DFT results

monoclinic InS4Sc6 (space group P21/m)
functional: GGA-PBEsol
density of states within about 0.4 eV of the Fermi level: 0.561 states/eV per atom

Ba3HfTi2O9 (space group P-3m1), V substituting for Ti, 1 in 4
functional: r2SCAN+rVV10
net spin moment of the cell: 1 μB
largest spin moment on one atom: 0.852 μB

tetragonal Ba7Bi3O2 (space group I4/mmm), Sb_Bi (9-fold site), 1-in-6 replacement
functional: HSE06
density of states within about 0.4 eV of the Fermi level: 0.402 states/eV per atom

B2 AlIr, Zr_Ir, 1-in-16 replacement
functional: rev-vdW-DF2
density of states within about 0.4 eV of the Fermi level: 0.455 states/eV per atom

monoclinic iron platinum (FePt) (space group C2/m)
functional: GGA-PBEsol
shortest distance between two atoms: 2.593 Å

Nb3S4 (space group P63/m), La substituting for Nb, 16.7% La
functional: TM
density of states within about 0.4 eV of the Fermi level: 0.434 states/eV per atom

orthorhombic AgRh2Zn3 (space group Cmmm), (010) face, d_slab = 19.0 Å
functional: HSE06
calculated band gap: 0.00 eV

Ti2ZnN (space group P63/mmc), Mo substituting for Zn, 1 in 8
functional: LDA
density of states within about 0.4 eV of the Fermi level: 0.644 states/eV per atom

alpha-cobalt (space group P63/mmc)
functional: GGA-PBEsol
lattice constant a: 2.458 Å
lattice constant c: 3.968 Å
experiment: a = 2.507, c = 4.072 Å (hcp, 298 K)

orthorhombic ordered WSe1.5Te0.5 (space group Pmm2)
functional: r2SCAN+rVV10
lattice constant a: 3.358 Å
lattice constant b: 13.52 Å
lattice constant c: 5.809 Å

hexagonal Al4BaO7 (space group P63/m)
functional: MACE-MPA-0 (machine-learned potential)
volume: 12.0 Å³/atom

Co2Ni2Pt, film, in (001) orientation,, ~8 Å thick ({110} of the parent tetragonal lattice), outermost Co replaced by Mn
functional: HSE06
calculated band gap: 0.00 eV

monoclinic F6MgMo (space group C2/m), nanosheet, layer count 1
functional: LDA
largest spin moment on one atom: 1.028 μB

tetragonal ordered Cd0.4Zn0.6Se (space group I-4m2), Ga_Zn (site 1 of 2), 1-in-9 replacement
functional: r²SCAN
lattice constant a: 4.140 Å
lattice constant c: 29.65 Å
mean distance from the doped site to its 4 nearest neighbours: 2.561 Å
change in volume per atom: 1.502 %

trigonal AgIn2Ni2 (space group P3m1), (11-20) face, d_slab = 6.4 Å
functional: HSEsol
calculated band gap: 0.00 eV

tetragonal Ca2P3Pt7Zn (space group I-4m2), Au_Pt (site 1 of 4), 1-in-14 replacement
functional: r²SCAN
lattice constant a: 4.028 Å
lattice constant c: 26.88 Å
mean distance from the doped site to its 12 nearest neighbours: 2.839 Å
change in volume per atom: 0.685 %

HfZr2Pt4Sb4 (space group I-42m), neutral Zr vacancy, 33-atom cell, from the pure elements
functional: vdW-DF2
remark: doubtful: it includes the strain energy of another functional's geometry
formation energy: 2.44 eV

trigonal GeHf3Si2Ti3 (space group P31m), Zr_Hf, 1-in-9 replacement
functional: r2SCAN+SOC
density of states within about 0.4 eV of the Fermi level: 0.602 states/eV per atom

tetragonal CrV4W3 (space group P4/mmm), neutral v_V (14-fold site), 32-atom simulation cell
functional: GGA-PBEsol
density of states within about 0.4 eV of the Fermi level: 0.958 states/eV per atom

trigonal I6RuZr (space group P31m), Ti_Zr, 1-in-6 replacement
functional: HSE06+D3(BJ)
calculated widest gap near the Fermi level: 1.962 eV
calculated gap between filled and empty levels: 1.962 eV

IrScYZn, film, in (110) orientation,, roughly 10 angstroms thick
functional: GGA-PBEsol
work function: 3.38 eV

AuAg4Al (space group Cmmm), (010) surface, 18.8 Å film
functional: GGA-PBEsol
remark: doubtful: the k-mesh, or the interpolation on it, may be too coarse
work function: 4.48 eV

monoclinic Br3ClCsH2Rb (space group C2)
functional: HSE06
volume: 33.2 Å³/atom

AgCuPS4 (space group I-4), neutral S-on-Ag antisite, 35-atom cell, from the pure elements
functional: LDA
remark: doubtful: it includes the strain energy of another functional's geometry
formation energy: 1.11 eV

zinc blende aluminum nitride, Co_Al, 3.7% Co-doped
functional: HSE06
calculated gap between filled and empty levels: 2.141 eV
net spin moment of the cell: 4 μB
largest spin moment on one atom: 2.930 μB

AgSbS2 (space group P2/c), (100) surface, 9.8 Å film
functional: LDA
remark: doubtful: it includes the strain energy of another functional's geometry
surface energy: 0.35 J/m2

orthorhombic Ir3Mg2Zr (space group Cmmm)
functional: BEEF-vdW
formation energy: -0.66 eV/atom

Ba2AuS2Br (space group R-3m)
functional: GGA-PBEsol
calculated band gap: 2.32 eV

monoclinic GeN4Si2 (space group P21/m)
functional: GGA-PBEsol
mean electronic relative permittivity: 4.547
long-wavelength refractive index (mean over directions): 2.132

LaCu2Al3 (space group P6/mmm)
functional: r2SCAN+SOC
density of states within about 0.4 eV of the Fermi level: 0.287 states/eV per atom

NiGe (space group P6/mmm)
functional: r²SCAN
volume: 13.9 Å³/atom
experiment: NiGe (Pnma): volume = 13.40 Å³/atom (diffraction)

triclinic Ge2SbSe3Y6 (space group P-1), neutral V_Ge, 36-atom simulation cell
functional: rMS-RPBEl
density of states within about 0.4 eV of the Fermi level: 0.293 states/eV per atom